ordered Cs0.5Rb2.5Au2I [C2, No. 5] | HSE | mean bond length at the Cs site for 6-fold coordination 3.734 Å | mean bond length at the Rb site for 6-fold coordination 3.643 Å
Hf2TiSiC4 [P3m1, No. 156] | GLLB-SC (remark: doubtful) | direction-averaged hole mass m_h (harmonic mean) 3.573 m_0
YTeH [P-6m2, No. 187], uniaxial strain ε = -2.4% along [0001] | GGA-PBEsol | calculated band-gap energy 1.1 eV
PtZnIn [F-43m, No. 216] | PET-OMAD-S (machine-learned potential) | V/N 19 Å³/atom
Ti2Ni2GeSi [P4mm] | MACE-MPA-0 (machine-learned potential) (remark: without LO-TO splitting) | highest-frequency Γ mode without LO–TO splitting 367 cm^-1
V2Ni [Fmmm, No. 69], -1% equibiaxial strain in (010) | HSE | average DOS within approximately ±0.2 eV of the Fermi level 0.668 states/eV per atom | mean Fermi velocity ⟨v_F⟩ 4.550 10⁵ m/s | strain energy per atom 2.453 meV/atom | average in-plane stress (σ_xx + σ_yy)/2 (tensile > 0) -3.057 GPa
Pt3Au2Cu [P-3m1, No. 164] | HSE | lowest optical-branch frequency at the BZ center (negative for an imaginary mode) 30.46 cm^-1
Ta2Ru3In [P4/mmm] | HISS+SOC | average DOS within approximately ±0.2 eV of the Fermi level 0.449 states/eV per atom
Ta3Ni [Pm-3n, No. 223] | r²SCAN (remark: doubtful: the average over energy may be far from the value at the Fermi level itself, and can even change the other way) | average DOS within approximately ±0.4 eV of the Fermi level 0.971 states/eV per atom
LaAlSi [P-6m2, No. 187] | MS1 (remark: doubtful) | mean Fermi velocity ⟨v_F⟩ 4.531 10⁵ m/s
ordered Zn0.5Cd0.5Te [P-4m2, No. 115], 1/1 superlattice | bond-order (force field) | V/N 31 Å³/atom
Hg3Te2Cl2 [I213, No. 199] | HSE | calculated band-gap energy 3.0 eV; vs observed: band gap = 2.63 eV (295 K, absorption edge)